Simulation summary

Formula, Symmetry, System, Functional, Remark, Result, observed
FeMo3Al2, #156, -, EAM (force field), not the ground state, shear sound speed (polycrystalline) 2.634 km s⁻¹; θ_D from the mean sound velocity 350.7 K, -
CaZnGe, P4/nmm, -, PET-OMAD-S (machine-learned potential), -, elastic stiffness constant C44 39.00 GPa; Hill-averaged Poisson ratio 0.238; aggregate compressional wave velocity V_P 4.697 km s⁻¹; shear sound speed (polycrystalline) 2.755 km s⁻¹; θ_D from the mean sound velocity 333.2 K, -
double perovskite Ba2ScSbO6, -, "+2.25% (001) biaxial strain, out-of-plane dimension fixed", AM05, -, calculated energy gap 3.11 eV, "unstrained Ba2ScSbO6 (Fm-3m): band gap = 4.2 eV (powder, diffuse reflectance)"
rock-salt zirconium(III) nitride, -, -1.6% isotropic strain within the (111) plane, DFT (r2SCAN), doubtful, strain energy E_s 8.363 meV per atom, -
Ti4AuInC2, #187, -, hybrid DFT (HSE06), "doubtful: the average over energy may be far from the value at the Fermi level itself, and can even change the other way", "near-Fermi-level density of states (DOS, window half-width ≈ 0.2 eV) 0.540 states/eV per atom", -
Ga2TeSe, #187, -, PET-OMAD-S+D3(BJ) (machine-learned potential), -, Voigt–Reuss–Hill shear modulus 22.31 GPa; VRH-averaged elastic modulus E 55.68 GPa; elastic stiffness constant C11 85.14 GPa; elastic stiffness constant C12 26.61 GPa; elastic stiffness constant C13 16.15 GPa; elastic stiffness constant C33 54.27 GPa, -
1T-TiTe2, P-3m1, +0.5% uniaxial strain along [1-100], SCAN+rVV10, -, cell volume per atom 27.3 Å3/atom, unstrained TiTe2 (P-3m1): volume = 26.76 Å³/atom (diffraction)
LaIn2HgSi, #107, -, optB86b-vdW, -, "near-Fermi-level density of states (DOS, window half-width ≈ 0.2 eV) 0.471 states/eV per atom", -
AcBr2I, #63, -, DFT (PBEsol), -, cell parameter a 4.716 Å; lattice parameter b 12.00 Å; length of lattice vector c 9.308 Å; D_calc 6.480 g/cm³; mean distance to the closest neighbouring atom 3.203 Å, -
Sc2TiZn6, P6/mmm, -, MS-PBEl, -, net magnetization 0.14 Bohr magnetons per atom, -
Y2CBr2, R-3m, -, BEEF-vdW, -, calculated direct band gap 1.012 eV, -
Ta2TiVSi4, #25, -, DFT (PBEsol), -, calculated energy gap 0.00 eV, -
Al8N5P3, #156, -, DFT (PBEsol), without LO-TO splitting, maximum zone-center phonon frequency (no LO-TO splitting) 775 cm⁻¹, -
TiRuAuSn, #119, -, DFT (PBEsol), -, formation energy per atom -0.30 eV per atom, -
MgTiCu2Ga2, P-3m1, -, DFT (r2SCAN), -, D_calc 6.204 g/cm³; mean distance to the closest neighbouring atom 2.556 Å; cell parameter a 4.181 Å; length of lattice vector c 5.989 Å; mean distance d_avg of the 14 nearest atoms from the Ti site 2.790 Å, -
LuTaGe4, #38, -, r2SCAN+SOC, -, cell volume per atom 18.0 Å3/atom, -
MgCu2Ga, #123, -, DFT (PBEsol), without LO-TO splitting, maximum zone-center phonon frequency (no LO-TO splitting) 302 cm⁻¹, -
Ir5Ru3, #123, -, DFT (r2SCAN), -, formation energy per atom -0.04 eV per atom, -
AlB3P3As, #6, -, GFN1-xTB (tight binding), without LO-TO splitting, maximum zone-center phonon frequency (no LO-TO splitting) 711 cm⁻¹, -
MnSnF6, P-1, -, MACE-MPA-0 (machine-learned potential), not the ground state, cell volume per atom 16.6 Å3/atom, MnSnF6 (R-3): volume = 14.93 Å³/atom (diffraction)
CaCuPtSi2, I-4m2, -1.2% biaxial strain in the (001) plane, DFT (PBEsol), without LO-TO splitting, maximum zone-center phonon frequency (no LO-TO splitting) 412 cm⁻¹, -
WNi3Zn2, #123, -, hybrid DFT (HSE06), -, cell volume per atom 12.2 Å3/atom, -
AgLaSn, I4/mmm, -, DFT (r2SCAN), -, Drude plasma energy ħω_p averaged over directions 2.906 eV; ab-plane unscreened plasma frequency 2.803 eV; c-axis Drude plasma frequency 3.103 eV; direction-averaged ρλ 17.17 10⁻¹⁶ Ω m²; resistivity–mean free path product in the basal plane 19.30 10⁻¹⁶ Ω m²; ρλ along the c-axis 14.07 10⁻¹⁶ Ω m², -
Ge5Si3, #8, +1% isotropic strain within the (010) plane, DFT (PBEsol), -, cell volume per atom 22.0 Å3/atom, -
RhNiZn2, #123, -, RPA@r2SCAN, -, formation energy per atom -0.37 eV per atom, -
Sr2SeI2, #164, -, HSE06+D3, -, D_calc 4.250 g/cm³; mean distance to the closest neighbouring atom 3.204 Å; cell parameter a 4.577 Å; length of lattice vector c 10.94 Å; mean distance d_avg of the 6 nearest atoms from the Se site 3.174 Å, -
HfPbO4, Pmmm, on the lattice of HfSnO4, mBEEF, -, calculated energy gap 1.34 eV, -
CdBe2S2Se, Imm2, -, DFT (PBEsol), -, bulk elastic modulus 77 GPa, -
CaCrMnP2, #119, -3% isotropic strain within the (100) plane, PET-OMat-S (machine-learned potential), -, strain energy E_s 11.69 meV per atom; half-trace of the in-plane stress tensor (compression negative) -4.401 GPa, -
Cs2BaMgI2Br4, #139, -, DFT (PBEsol), without LO-TO splitting, maximum zone-center phonon frequency (no LO-TO splitting) 241 cm⁻¹, -
SnPtTe4, #74, -, DFT (PBEsol), -, cell volume per atom 30.3 Å3/atom, -
Lu3Ni2O6, #139, same cell size and shape as La3Ni2O6, hybrid DFT (HSE06), -, calculated energy gap 0.00 eV, -